Computed values

GW (G0W0@PBEsol) predicts that Mg2AsI (space group R3m) (+1.5% strain applied along the [11-20] axis) has a calculated Eg^dir of 1.534 eV.

WC predicts that ordered AlAs0.5Sb0.5 (space group P3m1) has a calculated Eg^dir of 0.384 eV.

HSE gives TlLiI2 (space group P4/mmm) a calculated Eg^dir of 2.702 eV.

LAK predicts that LuTaO4 (space group I-4m2) has a calculated Eg^dir of 3.696 eV.

GGA-PBEsol gives ordered Sn0.25Si0.75O2 (space group Pmm2) a calculated Eg^dir of 3.025 eV.

HSE predicts that TlPbI3 (space group Pm-3m) (at 6 GPa) has a calculated Eg^dir of 1.029 eV. Measurements on TlPbI3 (Cmcm) at ambient pressure find a band gap of 2.3 eV.

GLLB-SC predicts that OsRuAs4 (space group P2/m) (+1.5% uniaxial strain along [001]) has a calculated Eg^dir of 1.126 eV.

GGA-PBEsol gives CaPbSn2O6 (space group P4/mmm) (lattice parameters set to CaPbTi2O6 values) a calculated Eg^dir of 3.363 eV.

HSE06@PBE predicts that a sheet of Sb2S3 has a calculated Eg^dir of 1.965 eV.

r2SCAN+rVV10 predicts that SnGeSbGaS5 (space group P3m1) has a calculated Eg^dir of 0.599 eV.

PBE0@PBE predicts that LiNbN2 (space group R-3m) has a calculated Eg^dir of 3.235 eV.

HSE predicts that w-BN has a calculated Eg^dir of 9.901 eV. In experiments on BN (hexagonal (layered), P63/mmc), the smallest direct gap is 6.42 eV (film, 300 K, photocurrent excitation spectroscopy).

PBE0 predicts that HfSSe (space group P3m1) (at 1 GPa) has a calculated Eg^dir of 3.125 eV.

mBJ predicts that GeTiO4 (space group Cmmm) has a calculated Eg^dir of 2.530 eV.

AM05 predicts that ordered CsSn0.5Ge0.5Cl3 (space group Pm) has a calculated Eg^dir of 3.319 eV.

r²SCAN predicts that zinc-blende InSb (remark: doubtful: the gap is so narrow that the bands may be crossed or inverted) has a calculated Eg^dir of 0.114 eV. Experimentally, it has a band gap of 0.17 eV (ZnS type, 298 K).

HSE predicts that an ultrathin sheet of MoSSe has a calculated Eg^dir of 2.252 eV.

GW (G0W0@PBE) gives Sn2Ge2SeTe3 (space group Pm) (+0.5% biaxial strain in the (001) plane) a calculated Eg^dir of 0.778 eV.

PBE0@PBE predicts that rock-salt PbTe (space group Fm-3m) ((001) in-plane biaxial strain of +0.5%) has a calculated Eg^dir of 1.612 eV. Experiment gives unstrained PbTe (rocksalt, Fm-3m) a smallest direct gap of 0.32 eV (300 K).

GW (G0W0@PBEsol) predicts that cubic perovskite SrTiO3 (lattice parameters set to BaTiO3 values) has a calculated Eg^dir of 3.458 eV. As measured, unstrained SrTiO3 (cubic perovskite, Pm-3m) has a smallest direct gap of 3.75 eV.

GW (G0W0@PBE) gives ordered Ta0.75Nb0.25N (space group C2) a calculated Eg^dir of 1.017 eV.

PBE0 predicts that Hf2TiO6 (space group P-3m1) has a calculated Eg^dir of 4.394 eV.

LDA gives Ge3SiO8 (space group Immm) (-2.4% uniaxial strain along [100]) a calculated Eg^dir of 2.943 eV.

LDA gives ordered In0.5Al0.5N (space group P3m1) ((10-10) in-plane biaxial strain of +1%) a calculated Eg^dir of 1.023 eV. In experiments on In0.5Al0.5N (alloy, wurtzite, P63mc), the optical gap is 2.56 eV (film, sputtered on sapphire, degenerate n-type 10^20-10^21 cm-3, Burstein-Moss shifted).